| compound | space group | system | functional | remark | volume [Å³ per atom] | observed |
|---|---|---|---|---|---|---|
| Al2InAs3 | Cmc21 | - | MACE-MPA-0 (machine-learned potential) | - | 25.3 | - |
| MoS3 | Pnma, no. 62 | - | r2SCAN+rVV10 | - | 24.4 | - |
| C4Br4S3 | P-1, no. 2 | at 3 GPa | PET-MAD-S 1.6+D3(BJ) (machine-learned potential) | - | 19.4 | - |
| CuAu3 | P63/mmc, no. 194 | - | rMS-RPBEl | - | 15.8 | CuAu3 (Pm-3m): volume 17.07 Å³/atom (diffraction) |
| brannerite-type V2ZnO6 | C2/m, no. 12 | uniaxially strained by +2% along [001] | SevenNet-0+D3(BJ) (machine-learned potential) | - | 11.6 | unstrained V2ZnO6 (C2): volume 11.07 Å³/atom (diffraction) |
| Zn4Cd2MgTe7 | R3m, no. 160 | at 1 GPa | hybrid DFT (HSE06) | - | 30.7 | - |
| C11H24Cl6Ga2Te2 | P-1, no. 2 | at 1 GPa | PET-OMat-S+D3(BJ) (machine-learned potential) | - | 11.9 | - |
| Rb2LiPF6 | Fm-3m | - | hybrid DFT (HSE06) | - | 14.5 | - |
| ordered LaNiSn0.5Si0.5As | P4mm, no. 99 | -0.5% isotropic strain within the (001) plane | hybrid DFT (HSE06) | - | 21.4 | - |
| ZnAgTe2 | I-42d, no. 122 | - | PET-OMat-S (machine-learned potential) | - | 30.6 | - |
| Hf5TaAg2 | P-4m2 | -1.2% uniaxial strain along [001] | DFT (r2SCAN) | - | 19.8 | - |
| TiIr2Ga | Fm-3m | - | AM05 | - | 14.1 | - |
| MnNi6Hg | P-6m2 | - | DFT (PBEsol) | - | 11.8 | - |
| GeI3 | R-3 | - | DFT-LDA | - | 38.1 | - |
| CdAs2 | I4122, no. 98 | -1% isotropic strain within the (110) plane | DFT-LDA | - | 23.4 | - |
| BiSnCsBr6 | P312, no. 149 | - | vdW-DF-cx | - | 42.7 | - |
| Ta2Bi2O7 | Fd-3m, no. 227 | - | PET-OMat-S (machine-learned potential) | - | 14.2 | - |
| SnMgLi2Se4 | I-4, no. 82 | - | DFT (r2SCAN) | - | 25.8 | - |
| InIr2U2 | P4/mbm, no. 127 | - | MACE-MPA-0 (machine-learned potential) | - | 20.9 | - |
| AlRu4Nb2Ti | R-3m, no. 166 | -1% isotropic strain within the (0001) plane | DFT (PBEsol) | - | 14.4 | - |
| YLaO2Te | I4mm, no. 107 | -2.4% isotropic strain within the (001) plane | hybrid DFT (HSE06) | - | 20.0 | - |
| Sn2Te5 | C2/m, no. 12 | - | WC | doubtful: it relaxed to a cell whose proportions differ from the given one's by over 8% | 32.2 | - |
| Lu4ZrAg5 | P4/mmm | - | SevenNet-0 (machine-learned potential) | - | 22.3 | - |
| Zr4NO | I41md | - | DFT (r2SCAN) | - | 16.1 | - |